Simulation summary

| Crystal | Symmetry | Case | Functional | Computed band gap [eV] | measured |
|---|---|---|---|---|---|
| beta-Ge3N4(0001) surface | - | film 4.6 angstroms in thickness | PBE | 0.4 | - |
| Sb2SeTe2 | R-3m | - | HSE06 | 0.4 | Sb2SeTe2 (alloy, R-3m): band gap = 0.24 eV (300 K, infrared transmission) |